Simulation summary

We ran PBEsol on Mn₅Sn in Cmmm, orthorhombic and found that its softest optical mode frequency at q = 0 (negative if unstable) is 145.4 cm^-1.

We ran PBEsol on K6O2Se in P-31m and found that its softest optical mode frequency at q = 0 (negative if unstable) is 28.97 cm^-1.

When CdTe₂Zn in Pmc2₁, orthorhombic (+1.5% shear strain between [100] and [001]) is calculated with r2SCAN, the softest optical mode frequency at q = 0 (negative if unstable) is 31.28 cm^-1, the one-third of the trace of the high-frequency dielectric tensor is 7.527 and the mean long-wavelength refractive index is 2.744.

We ran rVV10 on SSnTe in P6₃mc, hexagonal and found that its softest optical mode frequency at q = 0 (negative if unstable) is 25.07 cm^-1.

When AsGa₂N in P3m1, trigonal is calculated with N12, the softest optical mode frequency at q = 0 (negative if unstable) is 53.41 cm^-1.

We ran HSE06+D3 on Mg2Al2S2Se3 in P-3m1 and found that its softest optical mode frequency at q = 0 (negative if unstable) is 37.25 cm^-1.

When Ca3AlN in Pm-3m (on the lattice of Ca3GaN) is calculated with LDA, the softest optical mode frequency at q = 0 (negative if unstable) is 150.4 cm^-1.

We ran PBEsol on AgHg2InTe4 in I-42m and found that its softest optical mode frequency at q = 0 (negative if unstable) is 25.21 cm^-1, its average lattice thermal conductivity at room temperature is 1.563 W/(m·K), its lattice thermal conductivity perpendicular to the c axis at room temperature is 1.639 W/(m·K), its c-axis phonon thermal conductivity κ_ph at room temperature is 1.411 W/(m·K) and its orientation-averaged phonon thermal conductivity at room temperature for isotopically pure material is 1.567 W/(m·K).

We ran PBEsol on Na4Be4AsP3 in Imm2 and found that its softest optical mode frequency at q = 0 (negative if unstable) is 88.52 cm^-1.

When NbZn2Ga in P4/mmm is calculated with r2SCAN, the softest optical mode frequency at q = 0 (negative if unstable) is 149.6 cm^-1.

When Br₂ClHRb₄ in P2/m, monoclinic (-3% uniaxial strain along [001]) is calculated with r2SCAN, the softest optical mode frequency at q = 0 (negative if unstable) is 33.08 cm^-1.

We ran PBEsol on AlLaSn in P63/mmc and found that its softest optical mode frequency at q = 0 (negative if unstable) is -29.49 cm^-1.

When lithia in P4₂/mnm, tetragonal (-1.2% biaxial strain in the (110) plane) is calculated with r2SCAN, the softest optical mode frequency at q = 0 (negative if unstable) is 143.9 cm^-1, the one-third of the trace of the high-frequency dielectric tensor is 2.811 and the mean long-wavelength refractive index is 1.677. In the lab, unstrained Li2O (Fm-3m) shows an electronic permittivity of 2.68 (infrared reflectivity) and a refractive index of 1.644 (at 589 nm, handbook value).

When Hg₃MgTe₄ in Amm2, orthorhombic (on the lattice of CdHg3Te4) is calculated with BEEF-vdW, the softest optical mode frequency at q = 0 (negative if unstable) is 14.74 cm^-1.

We ran HSE06 on GaMnV in I4mm, tetragonal (-1.5% uniaxial strain along [001]) and found that its softest optical mode frequency at q = 0 (negative if unstable) is 199.6 cm^-1.

When Se₂SnTe₂Zn₂ in P2, monoclinic is calculated with N12, the softest optical mode frequency at q = 0 (negative if unstable) is 53.65 cm^-1.

We ran PBEsol on NbCo3Al2 in P4/mmm (at 10 GPa) and found that its softest optical mode frequency at q = 0 (negative if unstable) is 145.9 cm^-1.

We ran SevenNet-l3i5+D3(BJ) (machine-learned potential) on O₄PtZr in I4₁md, tetragonal and found that its softest optical mode frequency at q = 0 (negative if unstable) is 59.88 cm^-1.

When TiSn2O6 in P-31m (on the lattice of ZrSn2O6) is calculated with SevenNet-l3i5 (machine-learned potential), the softest optical mode frequency at q = 0 (negative if unstable) is -124.7 cm^-1.

We ran HSE06+D3 on BClSe in Amm2, orthorhombic (+2% uniaxial strain along [010]) and found that its softest optical mode frequency at q = 0 (negative if unstable) is 52.15 cm^-1.

When ZnCdO2 in P4/mmm (+1.2% uniaxial strain along [001]) is calculated with vdW-DF2, the softest optical mode frequency at q = 0 (negative if unstable) is -140.2 cm^-1.

We ran PET-OMAD-S (machine-learned potential) on InAl3P2Sb2 in R3m and found that its softest optical mode frequency at q = 0 (negative if unstable) is 38.66 cm^-1.

We ran HSE06 on GaInPSb in Pmm2, orthorhombic and found that its softest optical mode frequency at q = 0 (negative if unstable) is 36.18 cm^-1.

When GaSbSeTe2 in C2/m (on the lattice of ScSbSeTe2) is calculated with rVV10, the softest optical mode frequency at q = 0 (negative if unstable) is 18.71 cm^-1.

We ran PBEsol on AgMgRbTe₂ in I4̄m2, tetragonal (+1% uniaxial strain along [001]) and found that its softest optical mode frequency at q = 0 (negative if unstable) is 47.15 cm^-1, its one-third of the trace of the high-frequency dielectric tensor is 6.318 and its mean long-wavelength refractive index is 2.514.

When Ni3Si in Pm-3m (+6.75% shear strain between [110] and [001]) is calculated with BEEF-vdW, the softest optical mode frequency at q = 0 (negative if unstable) is 171.6 cm^-1.

When Br₂ClSi in C2/m, monoclinic is calculated with BEEF-vdW, the softest optical mode frequency at q = 0 (negative if unstable) is 17.19 cm^-1.

When AlPdSr₂ in R3m, rhombohedral is calculated with PBEsol, the softest optical mode frequency at q = 0 (negative if unstable) is 68.60 cm^-1, the basal-plane resistivity due to electron-phonon scattering at room temperature is 27.23 μΩ·cm, the phonon contribution to the c-axis resistivity at room temperature is 29.96 μΩ·cm, the electron-phonon mass enhancement parameter λ is 0.335 and the mean free path of electrons at room temperature is 6.682 nm.

We ran PBEsol on CsKH2I4 in I422 (at 0.5 GPa) and found that its softest optical mode frequency at q = 0 (negative if unstable) is 17.17 cm^-1.

We ran LDA on OSSr₂ in R3̄m, rhombohedral (on the lattice of Ba2OS) and found that its softest optical mode frequency at q = 0 (negative if unstable) is -35.67 cm^-1.

When InSr₄Zn in P4/mmm, tetragonal (-1.2% uniaxial strain along [001]) is calculated with HSE06, the softest optical mode frequency at q = 0 (negative if unstable) is 35.69 cm^-1.

When S₅SeW₂Zr in Cm, monoclinic (+2.25% biaxial strain in the (001) plane, other dimensions held) is calculated with r2SCAN+rVV10, the softest optical mode frequency at q = 0 (negative if unstable) is 58.17 cm^-1.